Computed values

compound	space group	expt.	theory	theoretical minimum vertical gap between the valence and conduction bands [eV]
CuCrO2	R-3m	smallest direct gap 3.24 eV (powder, 295 K, diffuse reflectance)	r²SCAN0	4.62